Computed values

When SnSi2O6 [C222] is calculated with SevenNet-l3i5 (machine-learned potential), the V/N is 16.5 Å3/atom. When NiCo2RuSi8 [Cmmm] is calculated with DFT (PBEsol), the electronic density of states near the Fermi level (within about 0.4 eV) is 0.329 states/eV per atom. We ran DFT-LDA on wurtzite AlN [P6_3mc] and found that its V/N is 10.3 Å3/atom. Experimentally, AlN (P63mc) has a volume of 10.43 Å³/atom (diffraction). When Ti6CN5 [C2/m] is calculated with DFT (PBE), the V/N is 9.7 Å3/atom. When KBiTi2O6 [Fm-3m] (on the lattice of KBiHf2O6) is calculated with HSEsol, the calculated minimum direct band gap is 2.502 eV. Measurements on unstrained K0.5Bi0.5TiO3 (alloy, P4mm) find an optical gap of 3.01 eV (ceramic, direct-gap Tauc plot, UV-visible Tauc plot). When δ′-NbN [P63/mmc] is calculated with r2SCAN+SOC (remark: doubtful: it includes the strain energy of another functional's geometry), the relative energy E_rel vs. the WC-type polymorph is 22.77 meV atom⁻¹. When cubic ZnRbF3 (+2% biaxial strain in (110), no Poisson relaxation) is calculated with DFT (PBEsol), the static dielectric constant is 9.5. When ScInAl2O6 [P-3m1] is calculated with revPBE, the conduction-band effective mass is 0.45 mₑ. When HfGeO4 [Cmmm] (uniaxial [010] strain of +0.75%) is calculated with HSE06@PBE, the calculated minimum direct band gap is 3.224 eV. We ran DFT (PBE) on ordered BeSe0.75S0.25 [P-43m] and found that its length of lattice vector a is 5.105 Å, its D_calc is 3.807 g/cc, its average nearest-neighbor distance is 2.179 Å, its minimum first-shell distance around S is 2.147 Å and its d_max from S to its first coordination shell is 2.147 Å. We ran rev-vdW-DF2 on Mo3WSe4Te4 [P-6m2] (-1% (0001) biaxial strain) and found that its length of lattice vector a is 3.384 Å, its c lattice constant is 27.21 Å, its D_calc is 7.986 g/cc, its average nearest-neighbor distance is 2.620 Å, its minimum first-shell distance around Se is 2.549 Å and its d_max from Se to its first coordination shell is 2.558 Å. We ran revTPSS on a freestanding sheet of InSbSeTe2 and found that its calculated minimum direct band gap is 0.699 eV. When Nb2TaK3O9 [P4mm] (+3% uniaxial deformation along [110], cell otherwise fixed) is calculated with HSE06@PBE, the calculated bandgap energy is 3.34 eV. We ran DFT (PBEsol) on ordered Sn0.5Ge0.5 [C2/m] (+2.25% (001) biaxial strain) and found that its lowest q = 0 optical phonon frequency ν_opt (minus sign if imaginary) is 40.47 1/cm. When ordered Hf0.25Ti0.75O2 [Cm] (+2.4% (001) biaxial strain) is calculated with GFN1-xTB (tight binding), the V/N is 11.6 Å3/atom. We ran PBE+U on CrAu2TlF6 [Fm-3m] and found that its magnetic moment is 0.00 Bohr magnetons per atom. We ran MACE-MPA-0 (machine-learned potential) on Sn2Mo [I4/mmm] (remark: without LO-TO splitting) and found that its highest optical phonon frequency at Γ is 136 1/cm. We ran HSEsol on ZnTiO3 [Pna21] (+3% biaxial strain in the (001) plane) and found that its calculated minimum direct band gap is 4.397 eV. Experiment gives unstrained ZnTiO3 (R-3) a band gap of 3.1 eV. When Al4Ga4N3As5 [Pm] is calculated with DFT (PBEsol), the V/N is 17.5 Å3/atom. When InCoNb2S2 [Pm] is calculated with DFT (PBEsol), the V/N is 15.9 Å3/atom. When a freestanding sheet of CrI3 is calculated with WC, the largest atomic spin magnetic moment is 2.780 μB. When Ni3Pd3Ti2 [P6_3/mmc] is calculated with DFT (PBE), the length of lattice vector a is 5.377 Å and the c lattice constant is 8.639 Å. We ran DFT (PBE) on ordered Ga0.8Al0.2Sb [Imm2] and found that its length of lattice vector a is 4.407 Å, its unit cell dimension b is 21.99 Å, its c lattice constant is 6.211 Å, its D_calc is 5.047 g/cc and its average nearest-neighbor distance is 2.692 Å. When ordered SnS0.5Se0.5 [P4/mmm] (+1.6% uniaxial deformation along [100], cell otherwise fixed) is calculated with SevenNet-0 (machine-learned potential), the strain energy is 1.595 meV atom⁻¹ and the σ_uniaxial (tensile > 0) is 1.191 GPa. We ran HSE06@PBE on AsPN2Cl4 [Cm] (uniaxial [010] strain of +1.5%) and found that its calculated bandgap energy is 4.32 eV. We ran Stillinger-Weber (force field) on sphalerite (ZnS) (+1% biaxial strain in (001), no Poisson relaxation) and found that its strain energy is 1.954 meV atom⁻¹ and its average in-plane normal stress (+ tensile, − compressive) is 1.524 GPa. We ran HSE06@PBE on MgRbF3 [Pm-3m] (lattice parameters set to CsMgF3 values) and found that its calculated minimum direct band gap is 9.059 eV. We ran r2SCAN meta-GGA on PdHgSi2 [Cmcm] (remark: doubtful: it includes the strain energy of another functional's geometry) and found that its formation energy per atom is 0.07 eV per atom. We ran DFT (PBEsol) on ordered ZnS0.6Se0.4 [I-4m2] and found that its V/N is 20.5 Å3/atom. We ran r2SCAN meta-GGA on Cr3YLa2O9 [P6_3cm] and found that its largest atomic spin magnetic moment is 2.890 μB. When NbCuO3 [R3c] is calculated with SevenNet-0 (machine-learned potential), the ΔE relative to R-3c is -0.88 meV atom⁻¹. We ran DFT (PBEsol) on rock-salt ZrN and found that its formation energy per atom is -1.93 eV per atom. Measurements on ZrN (Fm-3m) find a formation enthalpy of -87 kcal/mol (298 K).